DFT results

Cl5NiTl2 [I4mm] was studied in DFT-HSE06, where its formation energy from the elements equals -0.9 eV atom⁻¹.

CHf4OSi2 [P-3m1] was studied in optB86b-vdW, where its density of states N(E) averaged over approximately EF ± 0.2 eV equals 0.353 states/eV per atom.

Within rVV10, C6H6IP [P21/m] (-0.8% uniaxial strain along [010]) is found to have an orientationally averaged effective hole mass (harmonic average) of 2.649 mₑ, an E_strain of 0.232 meV atom⁻¹ and an applied uniaxial stress (σ > 0 for tension) of -0.152 GPa.

Zr2Nb2Ge3 [C2/m] (+2.25% biaxial strain in the (001) plane) was studied in SevenNet-0 (machine-learned potential), where its volume equals 19 Å³/atom.

Mo2AuSe4 [Fd-3m] was studied in DFT-HSE06 (remark: not the ground state), where its volume equals 23 Å³/atom.

Within optB88-vdW, NaLaTa2O6 [Fm-3m] is found to have a volume of 13 Å³/atom.

Within DFT-HSE06, Pt2Si2Zn [C2/m] is found to have a K0 of 161 GPa.

Within SevenNet-l3i5 (machine-learned potential), RuPd2NiSi4 [Pm] is found to have a volume of 14 Å³/atom.

Within DFT (LDA), wurtz-kesterite Ag2FeS4Si (UUDD spin arrangement) is found to have a net magnetic moment μ of 0.0 μB/atom.

Within DFT-HSE06, Mn2O6TiZn [R3] (under biaxial strain of +0.75% in the (0001) plane) is found to have a theoretical E_gap of 2.6 eV.

Within DFT-PBEsol, Mg6SSe5 [P-62m] is found to have a theoretical E_gap of 2.5 eV.

Within DFT-r2SCAN, O8Sb2SnSr [C2/m] (remark: doubtful) is found to have an orientationally averaged effective hole mass (harmonic average) of 2.644 mₑ.

Within CHGNet 0.3.0 (machine-learned potential), Rh3V [Pm-3m] (under biaxial strain of +0.8% in the (111) plane) is found to have an E_strain of 1.700 meV atom⁻¹ and a mean in-plane stress σ∥ (positive = tensile) of 2.410 GPa.

Ag2Al6MoNi [Amm2] ([100] axis strained by -3%, remaining dimensions unchanged) was studied in EAM (force field) (remark: doubtful: it relaxed to a cell whose proportions differ from the given one's by over 8%), where its E_strain equals 7.031 meV atom⁻¹ and its applied uniaxial stress (σ > 0 for tension) equals -4.442 GPa.

Hf3Pd6TiZr2 [Cmm2] was studied in PET-MAD-S 1.6 (machine-learned potential), where its minimum optical phonon frequency ω_min at the Γ point (imaginary modes negative) equals 31.52 1/cm.

Within N12-SX, Se2Te4W3 [P-6m2] (+2% equibiaxial strain in (0001), other strain components zero) is found to have a theoretical smallest valence-to-conduction band gap at the same k-point of 0.444 eV.

Within PET-OMAD-S+D3(BJ) (machine-learned potential), C2H7N3S2 [P-1] (external pressure of 2 GPa) is found to have a volume of 8 Å³/atom.

AlMoNiTa [F-43m] was studied in SevenNet-0 (machine-learned potential), where its K0 equals 199 GPa.

Within DFT-HSE06, LaO2 [Fm-3m] is found to have a density of states N(E) averaged over approximately EF ± 0.2 eV of 1.635 states/eV per atom and an average electron speed at the Fermi level of 1.992 10⁵ m/s.

La4Mg3Sn [R-3m] was studied in MACE-MPA-0 (machine-learned potential) (remark: without LO-TO splitting), where its ω_max(Γ) equals 187 1/cm.

Within PET-MAD-S 1.6 (machine-learned potential), Ag3AuIn8 [P422] is found to have a volume of 23 Å³/atom.

C2H8N6NiS2 [P21/c] was studied in rVV10, where its volume equals 10 Å³/atom. In the lab, it shows a volume of 10.35 Å³/atom (293 K, diffraction).

AuHf4Pt3 [Pm] was studied in DFT-r2SCAN, where its mean Au-site bond distance (CN = 9) equals 2.863 Å.

Mo6Ta2Ti [P-31m] was studied in DFT-r2SCAN, where its formation energy from the elements equals -0.1 eV atom⁻¹.

Cd3HgS4 [R3m] was studied in DFT-r2SCAN, where its K0 equals 61 GPa.

AlCd2O4 [I4/mmm] was studied in SevenNet-l3i5 (machine-learned potential), where its c44 equals 50.38 GPa, its Poisson's ratio from the Hill-averaged bulk and shear moduli equals 0.355, its polycrystalline longitudinal elastic wave velocity vl equals 5.847 km/s, its shear sound speed (polycrystalline) equals 2.769 km/s and its θD^el equals 409.1 K.

Pd5Ag2Cu2Sn3 [Imm2] (+2.4% uniaxial strain along [001]) was studied in r²SCAN+rVV10+SOC, where its density of states N(E) averaged over approximately EF ± 0.4 eV equals 0.355 states/eV per atom.

Within SCAN, O6Sb2Te [Ccce] is found to have an average electron effective mass of 0.56 mₑ.

Within DFT-PBEsol, BeMgP4Si2 [I-4] is found to have a formation energy from the elements of -0.3 eV atom⁻¹.

Se2Sn [R-3m] was studied in rev-vdW-DF2, where its orientationally averaged effective hole mass (harmonic average) equals 0.926 mₑ.

C4O2Te4 [P21/c] was studied in B3LYP, where its theoretical smallest valence-to-conduction band gap at the same k-point equals 2.743 eV.

Within DFT-PBEsol, Cl6KNiY [P312] is found to have a net magnetic moment μ of 0.2 μB/atom.